Na2NpF6 in P321
functional: r2SCAN+U
maximum local spin magnetic moment μ_spin within a sphere: 2.59 μ_B

C6H10EuN3O11P2 in #15
functional: r2SCAN+rVV10
maximum local spin magnetic moment μ_spin within a sphere: 5.93 μ_B

AmKNaNbO5 in #129
functional: DFT-r2SCAN
maximum local spin magnetic moment μ_spin within a sphere: 5.54 μ_B

RbCoO2 in I-42d
functional: r2SCAN+U
maximum local spin magnetic moment μ_spin within a sphere: 2.73 μ_B
avg. spin splitting (VBM − 1 eV to VBM): 0.013 eV
avg. spin splitting (CBM to CBM + 1 eV): 0.003 eV
altermagnetic stabilisation energy, min E_other − min E_AM: 55 meV per magnetic atom

RbSe2V in #70
functional: r2SCAN+rVV10
maximum local spin magnetic moment μ_spin within a sphere: 1.63 μ_B

CrGeS3 in #148
functional: r2SCAN+rVV10
maximum local spin magnetic moment μ_spin within a sphere: 2.75 μ_B

C3Cl5Gd6 in #12
functional: DFT-r2SCAN
maximum local spin magnetic moment μ_spin within a sphere: 7.01 μ_B

IrO8RhSr2 in #2
functional: DFT-r2SCAN
maximum local spin magnetic moment μ_spin within a sphere: 0.82 μ_B

Fe6Zn2CN in C2/m
functional: DFT-r2SCAN
maximum local spin magnetic moment μ_spin within a sphere: 2.42 μ_B
altermagnetic stabilisation energy, min E_other − min E_AM: -109 meV per magnetic atom

V4O7F5 in P1
functional: r2SCAN+U
maximum local spin magnetic moment μ_spin within a sphere: 0.69 μ_B

double perovskite barium manganese tungstate
functional: r2SCAN+U
maximum local spin magnetic moment μ_spin within a sphere: 4.24 μ_B
lab value: ordered moment = 4.5 μB (for Mn, give or take 0.1, at 2 K, by neutron diffraction, on a powder)

FeLi2O4Sn in #15
functional: r2SCAN+U
maximum local spin magnetic moment μ_spin within a sphere: 3.42 μ_B
altermagnetic stabilisation energy, min E_other − min E_AM: -2.6 meV per magnetic atom

AgCr4Cu3O12 in #204
functional: r2SCAN+U
maximum local spin magnetic moment μ_spin within a sphere: 2.06 μ_B

Ca5Co2O12Sc2 in #5
functional: r2SCAN+U
maximum local spin magnetic moment μ_spin within a sphere: 1.02 μ_B
altermagnetic stabilisation energy, min E_other − min E_AM: -0.2 meV per magnetic atom

O15P5V in #11
functional: r2SCAN+rVV10
maximum local spin magnetic moment μ_spin within a sphere: 0.72 μ_B

CeCuSb2 in P4/nmm
functional: DFT-r2SCAN
maximum local spin magnetic moment μ_spin within a sphere: 0.95 μ_B